First-principles data

- NaNbO$_{3}$ (R3m), +2.4% biaxial strain in the (0001) plane, other dimensions held: MACE-MPA-0 (machine-learned potential) elastic strain energy 12.55 meV per atom, average in-plane stress (tensile positive) 5.936 GPa
- NaBaCeAsO6 (F-43m): PBE+D3 calculated lowest direct bandgap 1.767 eV
- In2GaN3 (Imm2): r2SCAN meta-GGA calculated band gap 0.38 eV
- MnFe2Co (C2/m), -3.6% uniaxial strain along [100]: DFT (PBE) longest center-to-vertex distance in the Mn coordination polyhedron 2.481 Å, average lateral strain 1.023 %
- PbGe$_{5}$C$_{2}$ (P3m1), at 4 GPa: rVV10 (remark: doubtful: the k-mesh, or the interpolation on it, may be too coarse) D(E) averaged from about 0.2 eV below to about 0.2 eV above E$_{F}$ 0.236 states/eV per atom
- monoclinic HfO$_{2}$ (P2$_{1}$/c): DFT (PBE) ρ 9.985 g/cm³, nearest-neighbor distance averaged over all atoms 2.080 Å, unit cell dimension a 5.140 Å, b-axis lattice constant 5.189 Å, cell parameter along the c axis 5.325 Å, conventional unit cell angle β 99.69 degrees; vs measured: density = 10.3 g/cm³ (monoclinic, powder), a = 5.117, b = 5.175, c = 5.291 Å (on the paper's own axes)
- ordered Ta$_{0.375}$Nb$_{0.625}$P (P3m1): PET-OMat-S (machine-learned potential) (remark: without LO-TO splitting) highest phonon wavenumber at q = 0 (without LO–TO splitting) 405 1/cm
- ordered W$_{0.5}$Mo$_{0.5}$S$_{1.25}$Se$_{0.75}$, 2D form, +1.2% uniaxial strain in its plane, at right angles to a shortest lattice vector: r2SCAN meta-GGA hole eff. mass (directional harmonic avg.) 2.517 m0, elastic strain energy 1.625 meV per atom, in-plane uniaxial stress (+ tensile, − compressive) 1.506 N/m
- Ba$_{2}$TiRuO$_{6}$ (Amm2): PBEsol+U (remark: doubtful) magnetic moment per atom 0.03 μB/atom
- La4Mn3FeSi4 (Pmm2), +3% biaxial strain in the (001) plane: WC D(E) averaged from about 0.4 eV below to about 0.4 eV above E$_{F}$ 0.973 states/eV per atom, spin polarisation near the Fermi level -36.46 %, largest single-site spin moment (m$_{max}$) 1.703 μ_B
- Pb3Ti2SnO9 (P4mm): HSE06 hybrid DFT calculated lowest direct bandgap 3.392 eV
- Ta$_{3}$CN$_{2}$ (Amm2), +1.5% uniaxial strain along [010]: DFT (PBEsol) unit cell dimension a 5.810 Å, b-axis lattice constant 9.131 Å, cell parameter along the c axis 5.220 Å, ρ 13.98 g/cm³, nearest-neighbor distance averaged over all atoms 2.085 Å, minimum first-shell distance around N 2.033 Å
- MnFe$_{4}$Co$_{3}$ (Pm), -0.5% uniaxial strain along [001]: DFT (PBEsol) longest center-to-vertex distance in the Mn coordination polyhedron 2.446 Å, average lateral strain 0.113 %
- Gd$_{4}$Pd$_{4}$Ge$_{3}$ (C2/c): PBE+U largest single-site spin moment (m$_{max}$) 6.990 μ_B
- BaSnO$_{2}$Cl$_{2}$ (P4mm): DFT (PBEsol) V/N 19.6 Å^3/atom
- TaNb$_{2}$N$_{3}$ (R32): DFT (PBE) (remark: without LO-TO splitting) highest phonon wavenumber at q = 0 (without LO–TO splitting) 561 1/cm
- TiIn (Pm-3m): r2SCAN meta-GGA (remark: doubtful) magnetic moment per atom 0.28 μB/atom
- AgAu$_{3}$O$_{2}$ (R-3m), -1.5% biaxial strain in the (0001) plane: TPSS V/N 17.7 Å^3/atom
- Ga2AlP3 (P3m1), -1% biaxial strain in the (0001) plane: DFT (PBEsol) lowest Γ-point phonon frequency excluding acoustic modes (imaginary reported as negative) 72.53 1/cm
- ordered PbS$_{0.25}$Te$_{0.75}$ (Pm): MACE-MPA-0 (machine-learned potential) E$_{form}$ -0.44 eV per atom
- Fe$_{5}$Pt$_{3}$ (Im-3m): SCAN D(E) averaged from about 0.2 eV below to about 0.2 eV above E$_{F}$ 1.022 states/eV per atom, spin polarisation near the Fermi level -72.41 %, largest single-site spin moment (m$_{max}$) 3.214 μ_B
- ordered TlCl$_{0.5}$I$_{0.5}$ (Amm2), -1.5% uniaxial strain along [100]: DFT (PBEsol) V/N 33.8 Å^3/atom
- LiMgPtSn (F-43m): vdW-DF-cx V/N 17.1 Å^3/atom; vs measured: volume = 16.36 Å³/atom (diffraction)
- h-BN (P6$_{3}$/mmc), +1.5% biaxial strain in the (0001) plane: rev-vdW-DF2 unit cell dimension a 2.548 Å, cell parameter along the c axis 6.564 Å, ρ 2.234 g/cm³, nearest-neighbor distance averaged over all atoms 1.471 Å, minimum first-shell distance around N 1.471 Å, longest center-to-vertex distance in the N coordination polyhedron 1.471 Å; vs measured: unstrained BN (graphite-like, P63/mmc): density = 2.25 g/cm³ (crystal specific gravity); unstrained BN (hexagonal, P63/mmc): a = 2.5, c = 6.66 Å (298 K)
- Zr$_{3}$Si (P4$_{2}$/n): BLYP (remark: doubtful: it includes the strain energy of another functional's geometry) E$_{form}$ -0.46 eV per atom; vs measured: formation enthalpy = -52 kcal/mol, or -0.564 eV/atom (single crystal, 298.15 K)
- ZrGeSi2O8 (I-4), +0.75% biaxial strain in the (001) plane: DFT (PBEsol) elastic strain energy 1.360 meV per atom, average in-plane stress (tensile positive) 3.321 GPa
- SnGe (P63mc): r2SCAN meta-GGA E − E(Cm) -46.53 meV per atom
- ordered ScIn$_{0.5}$Ga$_{0.5}$O$_{3}$ (R3): DFT (PBEsol) V/N 11.4 Å^3/atom
- ordered Sn$_{0.75}$Si$_{0.25}$O$_{2}$ (R-3): DFT (PBEsol) elastic stiffness c13 117.5 GPa, elastic stiffness c33 452.0 GPa, elastic stiffness c44 97.71 GPa, polycrystalline Poisson's ratio ν (Hill average) 0.286, v$_{L}$ (polycrystal) 7.459 km/s, speed of sound (shear waves, polycrystal) 4.084 km/s
- ZrGe2SiO8 (P3m1): AM05 hole eff. mass (directional harmonic avg.) 2.078 m0
- TiSiO$_{4}$ (Cmmm), +1.6% uniaxial strain along [100]: rigid-ion Morse (force field) V/N 9.4 Å^3/atom
- NbMoS4 (P-6m2): rVV10 E$_{form}$ -1.05 eV per atom